DFT results

SnO<sub>2</sub> in P3<sub>2</sub>21, trigonal
functional: RPBE
atomic volume: 19.8 Å³/atom
experiment: SnO2 (P42/mnm): volume = 11.91 Å³/atom (diffraction)